## chromium nitride (CrN) in I4/m, No. 87
r2SCAN results
mean atomic volume: 11.9 Å³ per atom
expt.: CrN (Fm-3m): volume = 8.92 Å³/atom (diffraction)

## Ti2RuPt in P4/mmm
r2SCAN results
reflection dip wavelength λ_dip: 510 nm
reflectivity at the dip: 48 %